Computed values

Task: estimate the r2SCAN result for monoclinic Cs2Zn2ZrSe4S [C2/m, #12].
Answer: magnetization M 0.00 μB/atom

Q: What does r2SCAN give for Sr15LaBiCr15O64 [P-4]?
A: The magnetization M is 0.00 μB/atom.

Task: estimate the r2SCAN result for Rb2Zn2ThSeS4 [Cmc21].
Answer: theoretical E_gap 2.11 eV

Q: What does r2SCAN give for the (211) surface of BaCo2F6 [Fm-3m]?
A: The γ_surf is 0.71 J/m².

Q: What does r2SCAN give for hexagonal BaSnGe3O9 [P-6c2, #188]?
A: The theoretical E_gap is 3.64 eV.

Task: estimate the r2SCAN result for monoclinic Sr2RuTaO6 (1 0 0) [P2_1/c, #14].
Answer: γ_surf 1.39 J/m²

Task: estimate the r2SCAN result for monoclinic K2ZnZrSe3S [Pm, #6].
Answer: mass per unit volume 4.05 g/cm^3, formation energy with respect to competing phases 29 meV atom⁻¹ and cohesion energy 3.84 eV atom⁻¹

Task: estimate the r2SCAN result for monoclinic Cs3Y2I9 [C2/c, #15].
Answer: mass per unit volume 4.21 g/cm^3, formation energy with respect to competing phases -2 meV atom⁻¹ and cohesion energy 3.28 eV atom⁻¹

Task: estimate the r2SCAN+rVV10 result for orthorhombic bismuth telluride [Fddd, #70].
Answer: cell volume per atom 36.4 Å³/atom
Experiment gives Bi2Te3 (R-3m) a volume of 33.95 Å³/atom (diffraction).

Task: estimate the r2SCAN result for triclinic Fe10Pt17Al3 [P-1, #2].
Answer: B0 214 GPa

Q: What does r2SCAN give for La9Si6O26 [P3]?
A: The mass per unit volume is 5.16 g/cm^3, the formation energy with respect to competing phases is 34 meV atom⁻¹ and the cohesion energy is 6.83 eV atom⁻¹.

Q: What does r2SCAN give for orthorhombic Hg2SiO4 [Fddd, #70]?
A: The cell volume per atom is 14.3 Å³/atom.

Q: What does PBEsol give for Zr8B5AsN4 [P63/mmc]?
A: The formation enthalpy is -1.37 eV atom⁻¹.

Q: What does r2SCAN give for trigonal RuRh [P-3m1, #164]?
A: The B0 is 306 GPa.

Q: What does r2SCAN give for trigonal Co3Ni4Ga5 [P-3m1, #164] (remark: the magnetic order is undecided)?
A: The magnetization M is 0.45 μB/atom.

Task: estimate the r2SCAN result for triclinic Zn3Ta4O13 [P-1, #2].
Answer: modulus of elasticity in shear 70 GPa and Young's modulus 187 GPa

Task: estimate the r2SCAN+rVV10 result for the (210) surface of Cs3TaTe4 [Pnma].
Answer: γ_surf 0.25 J/m²

Q: What does r2SCAN give for Mn3Co20B6 [Fm-3m]?
A: The max. atomic moment is 3.48 μB, the magnetisation μ0M is 1.55 T, the Fermi-level spin polarization magnitude is 36 % and the energy of the lowest non-ferromagnetic order relative to the ferromagnetic state is 26 meV per magnetic atom.
Experimentally, Mn3Co20B6 (alloy, Fm-3m) has a saturation moment per atom of 0.6931 μB (6 K, SQUID magnetometry).

Task: estimate the r2SCAN+rVV10 result for Zr6Mo12O47Se [Cm].
Answer: B0 29 GPa

Q: What does r2SCANh give for orthorhombic ScVO3 [Pnma, #62]?
A: The r²SCANh bandgap Eg is 1.90 eV and the difference between the direct and fundamental band gaps (r2SCANh) is 0.03 eV.

Q: What does r2SCAN give for the (001) surface of Cu2CdSiTeSe3 [Cm] (remark: may be polar)?
A: The γ_surf is 0.68 J/m².

Task: estimate the r2SCAN result for tetragonal Ba6Sn5O16 [I4/mmm, #139].
Answer: cell volume per atom 14.7 Å³/atom

Q: What does r2SCAN give for orthorhombic Li2ZnGeS4 [Pmn2_1, #31]?
A: The B0 is 46 GPa.

Q: What does r2SCAN give for monoclinic Sn5O6 [P2_1, #4]?
A: The mass per unit volume is 5.58 g/cm^3, the formation energy with respect to competing phases is 33 meV atom⁻¹ and the cohesion energy is 4.53 eV atom⁻¹.

Q: What does PBEsol give for the (001) surface of BeAl2C2 [P1]?
A: The γ_surf is 1.47 J/m².

Q: What does r2SCAN give for orthorhombic PtTi9O20 [Cmmm, #65]?
A: The modulus of elasticity in shear is 112 GPa and the Young's modulus is 290 GPa.

Q: What does r2SCAN+rVV10 give for monoclinic In3AsSe3 (3 1 -1) [Cm, #8]?
A: The γ_surf is 0.55 J/m².

Task: estimate the r2SCAN+rVV10 result for alpha-strontium metasilicate [C2/c, #15].
Answer: modulus of elasticity in shear 45 GPa and Young's modulus 115 GPa

Task: estimate the HSE06 result for tetragonal NaLiGa2Ge2Se8 [P-4, #81].
Answer: theoretical E_gap 2.96 eV

Q: What does r2SCAN give for hexagonal Sc2Tc3Ge [P6_3/mmc, #194]?
A: The B0 is 177 GPa.

Task: estimate the r2SCAN+rVV10 result for orthorhombic LiCd2AlTe4 [Pmn2_1, #31].
Answer: cell volume per atom 32.1 Å³/atom

Q: What does r2SCAN+rVV10 give for tetragonal KPtVS4 [P4_2/mnm, #136]?
A: The mass per unit volume is 3.86 g/cm^3, the formation energy with respect to competing phases is 25 meV atom⁻¹ and the cohesion energy is 4.45 eV atom⁻¹.